We ran r²SCAN on Mg₄SnO₅ (space group R3̄m) and found that its electron band mass is 0.68 m_e.

When B-type Sc₂O₃ (+1.5% uniaxial strain along [001]) is calculated with GGA-PBEsol, the V/N is 11.0 Å³/atom. Measurements on unstrained Sc2O3 (Ia-3) find a volume of 11.89 Å³/atom (296 K, diffraction).

When MgGeZn₂O₄ (space group Ima2) is calculated with MACE-MPA-0 (machine-learned potential) (remark: without LO-TO splitting), the highest-frequency Γ mode without LO–TO splitting is 523 cm⁻¹.

When La2YLuO6 (space group Pm) (+0.8% biaxial strain in the (100) plane) is calculated with GGA-PBE, the V/N is 15.1 Å³/atom.

We ran HSE06@PBE on CdHgPCl (space group Pmm2) (+1.2% biaxial strain in the (010) plane) and found that its calculated VBM–CBM gap is 1.66 eV.

When As₂AlB₃N₆ (space group P3m1) (at 1 GPa) is calculated with r2SCAN+D3(BJ), the volume strain ε_V is -2.188 %.

When MnFe₄B₂P (space group I4/mcm) is calculated with GGA-PBEsol, the lattice constant a is 5.415 angstrom, the c-axis lattice parameter is 10.11 angstrom, the calculated density is 7.414 g/cm³, the average nearest-neighbour interatomic distance is 2.077 angstrom, the distance from manganese to the closest atom in its first coordination shell is 2.159 angstrom and the longest Mn bond length in the first coordination shell is 2.159 angstrom.

When Li₇TaO₆ (space group R3) is calculated with HSEsol, the calculated VBM–CBM gap is 5.95 eV.

When Cu6GaSn (space group Pmm2) (+1.6% biaxial strain in the (001) plane) is calculated with PET-OMAD-S (machine-learned potential), the strain energy E_s is 3.309 meV per atom and the mean biaxial stress (tension positive) is 2.500 GPa.

When Co₆PtNi (space group P6̄m2) (+0.8% uniaxial strain along [0001]) is calculated with EAM (force field), the V/N is 11.4 Å³/atom.

When In5GaP2Sb4 (space group Cm) (+2% biaxial strain in the (001) plane, other dimensions held) is calculated with GGA-PBE, the strain energy E_s is 7.785 meV per atom and the mean biaxial stress (tension positive) is 1.889 GPa.

When Ti₂HfMoSi₄ (space group Pmm2) is calculated with PET-OMAD-S (machine-learned potential) (remark: doubtful: it relaxed to a cell whose proportions differ from the given one's by over 8%; without LO-TO splitting), the highest-frequency Γ mode without LO–TO splitting is 430 cm⁻¹.